Ge2Si5 in Imma was studied in GFN1-xTB (tight binding), where its calculated widest band gap in the vicinity of the Fermi level equals 0.413 eV and its calculated energy gap between occupied and unoccupied states equals 0.413 eV.
The (112̄0) surface plane of trigonal ordered Si₀.₅Ge₀.₅ in P3̄m1 (d_slab = 5.9 Å, hydrogen termination) was studied in DFT-LDA, where its calculated energy band gap equals 1.8 eV. Experiment gives Si0.5Ge0.5 (alloy, amorphous) an optical gap of 1.43 eV (film, hydrogenated a-Si,Ge:H, about 50 at.% Ge, magnetron sputtered, Tauc plot).
Within r2SCAN meta-GGA, orthorhombic dicobalt carbide in Pnnm is found to have a calculated energy band gap of 0.0 eV.
The (112̄0) surface plane of rhombohedral ordered FeTe₀.₅Se₀.₅ in R3̄m (film 5.5 angstroms in thickness) was studied in DFT (PBEsol) (remark: doubtful), where its density of electronic states g(E) within roughly 0.2 eV on either side of the Fermi level equals 1.419 states/eV per atom.
Within DFT (PBE), the (100) surface plane of tetragonal MgPbO₂ in P4/nmm (film 8.0 angstroms in thickness) is found to have a calculated energy band gap of 0.5 eV.
Within PET-OMAD-S (machine-learned potential), the (11-20) surface of PbSiGe2 in R3m (10.4 Å film) is found to have a surface formation energy of 0.7 J/m².
A (110)-oriented slab of gallium mononitride (thickness ~8 Å, B replacing the outermost Ga atoms) was studied in DFT (PBE), where its average distance from each atom to its closest neighbor equals 1.721 Å, its geometric thickness (center to center of the outermost atoms) equals 5.720 Å and its distance from a substituted site to the nearest host atom in the film equals 1.475 Å.
The (10-10) surface of YTaC2 in R-3m (4.7 Å film) was studied in r2SCAN meta-GGA, where its vacuum work function equals 4.0 eV.
A 2D sheet of ordered CrI₁.₅Br₁.₅ was studied in MS2, where its net magnetization equals 0.8 μB per atom.
Within DFT (PBEsol), the (112̄0) surface plane of trigonal SrCd₂PSb in P3m1 (film 6.8 angstroms in thickness) is found to have an average distance from each atom to its closest neighbor of 2.737 Å, a slab thickness between the outermost nuclei of 5.303 Å and a shortest interatomic distance of 2.584 Å.
Within r2SCAN+rVV10, a 2D sheet of 3R-molybdenum(IV) telluride in R3m (layer count 3) is found to have an energy of cleavage of 0.4 J/m².
A 2D sheet of VCrBr₆ was studied in r2SCAN meta-GGA (remark: doubtful: it includes the strain energy of another functional's geometry), where its enthalpy of mixing from the two-dimensional end members CrBr₃ and VBr₃ of the same structure type equals 13.31 meV/atom.
Calcium-site indium in anhydrite (anhydrous calcium sulfate) (substitution level 1/8) was studied in DFT-LDA (remark: doubtful: it includes the strain energy of another functional's geometry), where its ΔE_sub equals 6.5 eV.
Within DFT (PBE), the (100) surface of VNbO4 in Imm2 (8.0 Å film) is found to have a vacuum work function of 4.3 eV.
Within DFT (PBEsol), a neutral missing nitrogen atom (next to 3 Sn) in hexagonal ordered Sn₁.₅Si₁.₅N₄ in P6̄ (calculated in a cell of 28 atoms) is found to have a calculated energy gap between occupied and unoccupied states of 0.000 eV.
A neutral yttrium-on-tantalum antisite (site 2 of 2) in monoclinic LaYTa₂O₈ in P2 (24-atom supercell, elemental reference states) was studied in SevenNet-0 (machine-learned potential), where its E_form equals 3.9 eV.
The (112̄0) surface plane of trigonal ordered Ga₀.₅Al₀.₅P in P3m1 (film 5.8 angstroms in thickness) was studied in PBE+D3(BJ), where its electron affinity χ equals 4.5 eV.
Within vdW-DF-C09, hexagonal HfMoN₂ in P6̄m2 is found to have a density of electronic states g(E) within roughly 0.2 eV on either side of the Fermi level of 0.613 states/eV per atom and a ⟨vF⟩ of 2.851 10⁵ m/s.
The (100) surface plane of monoclinic zirconium(IV) selenide in P2₁/c (film 19.2 angstroms in thickness) was studied in HSE06 hybrid DFT, where its electron affinity χ equals 5.1 eV. Measurements on ZrSe2 (P-3m1) find an electron affinity of 5.02 eV ((001) face, photoemission threshold minus known band gap).
A neutral missing manganese atom in orthorhombic MnSiO₄ in Cmmm (calculated in a cell of 36 atoms) was studied in DFT (PBE), where its calculated energy gap between occupied and unoccupied states equals 0.000 eV.
Tin-site bismuth in trigonal MoSnSi in P3₂12 (substitution level 1/9) was studied in RPBE (remark: doubtful: it includes the strain energy of another functional's geometry), where its ΔE_sub equals 1.7 eV.
Within DFT (PBE), monoclinic AuCu₃Sn₄ in C2/m is found to have an enthalpy of formation of -0.1 eV/atom.
Within DFT (PBE), a neutral missing chlorine atom in rock salt NaCl in Fm3̄m (32-atom cell, Cl-rich growth conditions) is found to have an E_form of 4.6 eV.
Within PET-MAD-S 1.6 (machine-learned potential), a neutral Pb vacancy in galena (PbS) in Fm-3m (32-atom cell, Pb-rich) is found to have an E_form of 2.1 eV.
Within r2SCAN meta-GGA, trigonal iron diiodide in P3̄m1 is found to have a density of electronic states g(E) within roughly 0.4 eV on either side of the Fermi level of 0.770 states/eV per atom, a spin polarization P close to the Fermi level of -99.83 % and a maximum site-projected spin moment of 3.566 μB. In the lab, it shows an ordered moment of 3.7 μB (for Fe).
tetragonal ordered Sr₀.₅Ca₀.₅TiO₃ in I4̄2m was studied in DFT (PBE) (remark: doubtful: it includes the strain energy of another functional's geometry), where its excess enthalpy over a mechanical mixture of I4/mcm SrTiO₃ and I4/mcm CaTiO₃ equals 6.164 meV/atom.
Within HSE06@PBE, trigonal Mg₃S₂Te in P3m1 is found to have a calculated widest band gap in the vicinity of the Fermi level of 2.110 eV and a calculated energy gap between occupied and unoccupied states of 2.110 eV.
Within DFT (PBEsol), the (100) surface plane of orthorhombic SnPbGe₂ in Pmn2₁ (film 8.8 angstroms in thickness) is found to have a vacuum work function of 4.4 eV.
CuAu-ordered In₀.₅Ga₀.₅Sb in P4̄m2 was studied in PBE0 (remark: doubtful: it includes the strain energy of another functional's geometry), where its excess enthalpy over a mechanical mixture of F4̄3m InSb and F4̄3m GaSb equals 18.81 meV/atom.
monoclinic RuNiSi in Pm was studied in DFT (PBEsol), where its unit-cell parameter a equals 5.013 Å, its unit cell dimension b equals 3.872 Å and its c equals 7.307 Å.
Within DFT (PBE), tetragonal Pt₁₂GaGeSn₂ in I4/mmm is found to have an enthalpy of formation of -0.4 eV/atom.
The (112̄0) surface plane of wurtzite magnesium monoxide (film 5.0 angstroms in thickness) was studied in DFT (PBEsol), where its electron affinity χ equals 2.6 eV. Experimentally, MgO (Fm-3m) has an electron affinity of 1 eV.